{"formula": "Cd3Cl2Te2", "sg": "I213", "xc": "PBE0-1/3+SOC", "atomic volume [Å3/atom]": 30.7}
{"formula": "WC-type TeZr", "xc": "AM05", "atomic volume [Å3/atom]": 23.2, "experiment": "volume 23.63 Å³/atom (diffraction)"}